DFT results

Q: What does DFT-r2SCAN give for Rb₂ZnTiO₄ (space group I4̄)?
A: The volume is 17.2 A^3/atom.

Q: What does r2SCAN+rVV10 give for CsNaZnTe₂ (space group C2/c)?
A: The net magnetic moment μ is 0.00 μB per atom.

Task: estimate the DFT-PBEsol result for Mg₃CuAl₃Si₂ (space group P6̄2m).
Answer: bulk resistivity at room temperature 16.0 μΩ cm

Task: estimate the rev-vdW-DF2 result for Hg₃TeF₆ (space group P1).
Answer: net magnetic moment μ 0.00 μB per atom

Task: estimate the DD-r2SCANH with spin-orbit coupling result for (BrCl)₂(BrF₃) (space group P1).
Answer: DD-r²SCANH direct–fundamental gap difference Eg,dir − Eg 0.03 eV

Q: What does r2SCAN+rVV10 give for RbIrS2 (space group R-3m)?
A: The volume is 20.8 A^3/atom.

Q: What does r2SCAN, of the electrons alone, at long wavelengths give for LiSbSe2 (space group Fd-3m)?
A: The refractive index is 3.494 and the n_max − n_min is 0.000.

Q: What does r2SCAN+rVV10 give for PbBiAs (space group P3m1)?
A: The enthalpy of formation is -0.06 eV atom⁻¹.

Q: What does r2SCAN+rVV10 give for Ba₃CaOCl₆ (space group P6₃mc)?
A: The enthalpy of formation is -3.00 eV atom⁻¹.

Task: estimate the r2SCAN+rVV10 result for AuVO₃ (space group C2/m).
Answer: enthalpy of formation -1.68 eV atom⁻¹

Q: What does DFT-r2SCAN give for LiHfSn (space group P63/mmc)?
A: The net magnetic moment μ is 0.00 μB per atom.

Task: estimate the DFT-r2SCAN result for Pd₅HgSb (space group P4/mmm).
Answer: volume 17.4 A^3/atom

Task: estimate the r2SCAN+rVV10 result for CsCu₁₂Se₁₂ (space group Fmmm).
Answer: plasma energy (minimum over polarisation directions) 0.55 eV, solar-weighted absorptance of a planar surface 49 %, LSPR quality factor −ε′/ε″ (λ = 633 nm) 0.86, R at 633 nm 53 %, visible light transmission (VLT) at 10 nm film thickness 88 % and reflectance difference between polarizations at 633 nm 73 points

Experimentally, Cu2GeS3 (Cc) has a band gap of 1.59 eV (exciton photoluminescence).
Task: estimate the DFT-r2SCAN result for Cu₂GeS₃ (space group Cmc2₁).
Answer: computed direct band gap 0.70 eV

Task: estimate the DFT-HSE06 result for Rb₂PbCl₆ (space group Fm3̄m).
Answer: computed bandgap energy 2.29 eV

Task: estimate the r2SCAN, quasi-harmonic to first order result for BaLa₂ZnO₅ (space group I4/mcm).
Answer: r2SCAN-calculated average linear thermal expansivity at T = 300 K 13.8 ppm/K, average linear thermal expansion coefficient from 300 to 1000 K calculated with r2SCAN 14.8 ppm/K, r2SCAN-calculated mean Grüneisen constant at 300 K 2.05 and r2SCAN thermal pressure coefficient at 300 K 4.78 MPa/K

Task: estimate the a calculation of effective masses (r2SCAN on HSE06's structure, without spin-orbit coupling) result for CdGeP₂ chalcopyrite.
Answer: effective hole mass mh* along the direction of smallest mass 0.23 m0, hole effective mass in the heaviest direction 0.48 m0, energy separation to the next band at the valence band maximum 0.22 eV, smallest splitting between the lowest and next conduction bands near the conduction band minimum 0.36 eV, minimum energy spacing between the highest and second-highest valence bands near the band edge 0.15 eV and average effective mass of the heavier carrier (r2SCAN) 0.35 m0

Q: What does DFT-r2SCAN give for Zr2NbAu (space group P42/mmc) (wavelength: 633, thickness: 10)?
A: The plasma energy (minimum over polarisation directions) is 2.84 eV, the R at 633 nm is 68 %, the LSPR quality factor −ε′/ε″ (λ = 633 nm) is 0.40, the lightness index L* is 85, the a* (redness/greenness) is -1 and the b* value is 3.

Q: What does DFT-r2SCAN give for Sr₃ZnTa₂O₉ (space group P3̄m1)?
A: The electron density-of-states effective mass is 0.88 m0, the smallest principal value of the conduction-band effective mass tensor is 0.76 m0, the electron effective mass in the heaviest direction is 1.24 m0, the energy of the next band above the CBM at the same k-point, relative to the CBM is 0.19 eV, the DOS effective mass md* for holes is 8.19 m0 and the effective hole mass mh* along the direction of smallest mass is 0.97 m0.

Task: estimate the r2SCAN+rVV10 result for ThIr₃ (space group R3̄m).
Answer: volume 18.1 A^3/atom

Task: estimate the r2SCAN, from the optical spectrum result for YNiAl₄Ge₂ (space group R3̄m) (wavelength: 633, thickness: 10).
Answer: intraband plasma frequency 3.47 eV

Task: estimate the DFT-PBEsol result for NbGeSb (space group P4/nmm).
Answer: lowest principal resistivity ρ_min at 300 K (phonon scattering only) 31.79 μΩ cm, electrical resistivity anisotropy ratio (max/min) 1.40, ρph(77 K) from Ziman's resistivity formula 4.75 μΩ cm, phonon-limited TCR at 300 K 0.37 % per K, electron momentum relaxation time at 300 K (Drude model) 28.3 fs and plasma frequency (PBEsol) 2.22 eV

Experimentally, CrO3 (Ama2) has a density of 2.74 g/cm³ and a cohesive energy of 1733.6 kJ/mol (298 K).
Q: What does r2SCAN+rVV10 give for CrO3 (space group Ama2)?
A: The density ρ is 3.02 g/cm3, the energy relative to competing phases is 43 meV per atom and the cohesion energy is 4.73 eV atom⁻¹.

Measurements on Cu2ZnSiSe4 (orthorhombic, Pmn21) find a density of 5.22 g/cm³.
Task: estimate the DFT-r2SCAN result for kesterite Cu₂ZnSiSe₄.
Answer: density ρ 5.27 g/cm3, energy relative to competing phases 0 meV per atom and cohesion energy 3.50 eV atom⁻¹